DFT results

With r²SCAN+D3(BJ), we obtain for Sb4SeTe5 [Cm] (at 4 GPa) a volume per atom of 28.5 Å^3/atom. With DFT (PBEsol), we obtain for GaAlP2 [Cm] a volume per atom of 20.3 Å^3/atom. Calculations on tetragonal CdFe2O4 [I41/amd] with PBE+U yield a volume per atom of 12.3 Å^3/atom. With DFT (LDA), we obtain for rhombohedral Sb2Te3 [R-3m] a volume per atom of 31.3 Å^3/atom. Experiment gives Sb2Te3 (R-3m) a volume of 31.24 Å³/atom (diffraction). Calculations on tetragonal Pb2ZrTiO6 [P4/mmm] with DFT (PBEsol) yield a volume per atom of 13.2 Å^3/atom. Calculations on willemite-II Si3N4 [I-43d] (+1.2% uniaxial strain along [111]) with MACE-MPA-0 (machine-learned potential) yield a volume per atom of 9.8 Å^3/atom. When unstrained Si3N4 (P63/m) is measured, the volume is 10.39 Å³/atom (200 K, diffraction). Calculations on rhombohedral InGa4As5 [R3m] (-1.6% axial strain in the [1-100] direction) with DFT (PBE) yield a volume per atom of 24.7 Å^3/atom. Calculations on tetragonal YGa3Te4 [I422] with DFT (PBE) yield a volume per atom of 27.1 Å^3/atom.